| Compound | Symmetry | System | experiment | Functional | Remark | Result |
|---|---|---|---|---|---|---|
| Ti2CN | R-3m | (11-20) face, 7.5 Å film | - | PBEsol | - | mean NN distance 2.043 angstrom; slab thickness between the outermost nuclei 6.067 angstrom; minimum interatomic distance 1.982 angstrom |
| AlGa7Te2Se2S4 | - | two-dimensional crystal | - | PBEsol | doubtful | IP 5.50 eV |
| Cd2ZnS2Se | P3m1 | V_Se (q = 0) (site 2 of 2), 36-atom cell | - | PBEsol | - | theoretical energy of the lowest unoccupied state relative to the highest occupied state 0.994 eV |
| Au3Li | Pm-3m | (111) surface, 6.9 Å film | - | PW91 | doubtful: it includes the strain energy of another functional's geometry | surface energy σ 0.65 J m⁻² |
| ordered In0.5Al0.5N | R-3m | (11-20) face, 9.2 Å film | In0.5Al0.5N (alloy, wurtzite, P63mc): optical gap 2.56 eV (film, sputtered on sapphire, degenerate n-type 10^20-10^21 cm-3, Burstein-Moss shifted) | r²SCAN+D4 | doubtful: the gap is so narrow that the bands may be crossed or inverted | theoretical smallest direct gap 0.100 eV |
| nickel | Fm-3m | (111) face, 6.0 Å film | work function 5.2 eV ((111) face) | PBEsol | - | work function Φ 5.19 eV |
| CuInSe2 | R3m | (11-20) surface, 4.2 Å film | CuInSe2 (chalcopyrite, I-42d): electron affinity 4.6 eV (300 K) | PBE | - | electron affinity (EA) 4.10 eV |
| L12 ScPt3 | - | (111) face, 9.2 Å film | - | PBE | - | density of states N(E) averaged over approximately EF ± 0.2 eV 0.962 states/eV per atom |
| Nb3MoO8 | - | sheet | - | PBEsol | - | work function Φ 7.28 eV |
| CuAu-ordered GaAs0.5P0.5 | P-4m2 | - | - | PBEsol+D3 | - | bulk modulus K 82 GPa |
| Ru | Fm-3m | (111) surface, 10.9 Å film | Ru (hcp, P63/mmc): work function 4.71 eV (298 K) | PBE | - | work function Φ 4.96 eV |
| rock-salt zirconium nitride | Fm-3m | (001) face, 13.7 Å film | - | LDA | doubtful: it includes the strain energy of another functional's geometry | surface energy σ 1.85 J m⁻² |
| GeSi2N4 | I-42d | - | - | LAK | - | theoretical largest Eg near the Fermi energy 4.047 eV; theoretical energy of the lowest unoccupied state relative to the highest occupied state 4.047 eV |
| TaNbCN | Imm2 | - | - | PET-MAD-S 1.6 (machine-learned potential) | without LO-TO splitting | maximum zone-center phonon frequency (no LO-TO splitting) 675 1/cm |
| MnP-type nickel germanide | - | (001) face, 11.5 Å film | - | LDA | - | work function Φ 4.49 eV |
| t-zirconia | - | (100) face, 10.9 Å film | - | HSE03 | doubtful: the cells may differ in a second way, such as a distortion that only some of them made, so their differences needn't come from the stated change | IP 6.82 eV |
| HfZrSn2S8 | Pm | two-dimensional crystal, 2 layers | - | optB88-vdW | - | electron affinity (EA) 5.67 eV |
| ordered Sn0.25Si0.125Ge0.625 | Cm | - | - | LDA | - | density of states N(E) averaged over approximately EF ± 0.4 eV 0.064 states/eV per atom; energy relative to the composition-weighted average of SnSi3 and SnGe3 in their R3m forms 2.781 meV per atom |
| ordered Al0.25In0.75As | P-43m | Zn_Al, 1 in 4 | - | MACE-MPA-0 (machine-learned potential) | - | substitutional energy 0.34 eV |
| AlGa4P4Sb | Cm | - | - | PET-MAD-S 1.6 (machine-learned potential) | - | bulk modulus K 71 GPa |
| marcasite iron disulfide | Pnnm | Cu_i (q = 0), 24-atom cell, Fe-rich | - | r2SCAN | - | formation enthalpy 3.35 eV |
| ScRu | R-3m | - | ScRu (Pm-3m): volume 16.43 Å³/atom (diffraction) | PBE | - | V/N 16.6 A^3/atom |
| Hf5TiC6 | C2/m | (100) face, 4.8 Å film | - | PET-MAD-S 1.6 (machine-learned potential) | - | surface energy σ 3.95 J m⁻² |
| HfZrP2I2 | - | two-dimensional crystal | - | r2SCAN | - | theoretical bandgap 1.42 eV |
| ordered Mg0.5Hg0.5S | R3m | - | - | PET-MAD-S 1.6 (machine-learned potential) | - | V/N 24.4 A^3/atom |
| hexagonal nickel antimonide | - | Sn_Sb, 1 in 16 | - | PBEsol | - | substitutional energy -0.14 eV |
| ZrTiTe3Se | - | two-dimensional crystal | - | r²SCAN+SOC | doubtful: it includes the strain energy of another functional's geometry | enthalpy of formation -1.02 eV per atom |
| B2 RuTi | Pm-3m | - | - | WC | - | density of states N(E) averaged over approximately EF ± 0.4 eV 0.294 states/eV per atom |
| TiInO3 | R3c | - | - | revPBE | doubtful: it includes the strain energy of another functional's geometry | enthalpy of formation -2.01 eV per atom |
| SnSi2Ge | R3m | - | - | GFN1-xTB (tight binding) | - | energy relative to the composition-weighted average of SnSi3 and SnGe3 in their R3m forms -30.42 meV per atom |
| HfWO4 | Pmn21 | (100) face, 9.1 Å film | - | PBE | - | mean NN distance 1.961 angstrom; slab thickness between the outermost nuclei 8.085 angstrom; minimum interatomic distance 1.903 angstrom |
| yttrium monoiodide | - | two-dimensional crystal | - | HSE06 | - | theoretical bandgap 0.00 eV |